Simulation summary

formula	space group	system	lab value	theory	result
Li3 Lu1 P2	#164	-	-	r2SCAN	bulk modulus 67 GPa
Cu1 S7 Si1 Sm3	#173	-	-	r2SCAN+rVV10	volume 20.7 Å^3/atom
LiAlO2	P41212	-	thermal conductivity 13.5 W/(m K) (300 K, experimental value quoted from Ortiz et al.)	r2SCAN	lattice thermal conductivity along the a axis at 300 K from the Boltzmann transport equation with r2SCAN 17.24 W/m-K; phonon thermal conductivity along b at 300 K from r²SCAN Boltzmann transport calculations 17.24 W/m-K; c-axis lattice thermal conductivity at 300 K from the Boltzmann transport equation with r2SCAN 21.61 W/m-K; phonon mean free path at 50% cumulative lattice thermal conductivity at 300 K (BTE, r2SCAN) 75.4 nm; κL (avg., isotopically pure, 300 K, r2SCAN-BTE) 18.87 W/m-K; r2SCAN BTE 4ph share of heat-carrying phonon scattering at T = 300 K 5.0 %
ScSbTe	Pnma	-	-	HSEsol	computed smallest direct gap 0.78 eV; computed Eg^SOC 0.15 eV; density 6.67 g/cm³; ΔE vs. competing phases 41 meV atom⁻¹
Ca4 Cu1	#12	-	-	anisotropic Eliashberg theory in r2SCAN	superconducting transition temperature from anisotropic Eliashberg theory with the r2SCAN functional 0.0 K
Ga1 Mo1 O4	#109	-	-	r2SCAN+U	lowest optical phonon frequency ω_opt(Γ) 143 1/cm
Ge3P4	P-43m	-	-	HSE06	formation energy per atom 0.03 eV atom⁻¹
ordered Ga0.5Al1.5O3	#2	-	-	r2SCAN+rVV10	volume 9.5 Å^3/atom
ordered Mg0.5Hg0.5O	#166	-	-	HSE06	Heyd–Scuseria–Ernzerhof (HSE06) bulk modulus B 103 GPa; G_HSE06 30 GPa; HSE06 Young's modulus 82 GPa
Ca1 H1 K1 O4 Si1	#4	-	-	r2SCANh	computed smallest direct gap 5.92 eV; density 2.84 g/cm³; ΔE vs. competing phases 18 meV atom⁻¹
Ni1 Sb2 Sm1	#129	(201)-oriented surface, no spin	-	r2SCAN	surface energy per unit area 0.85 J m⁻²
rutile SnO2	-	-	band gap 3.6 eV (300 K, optical)	DD-r2SCANH with spin-orbit coupling	computed band-gap energy 3.97 eV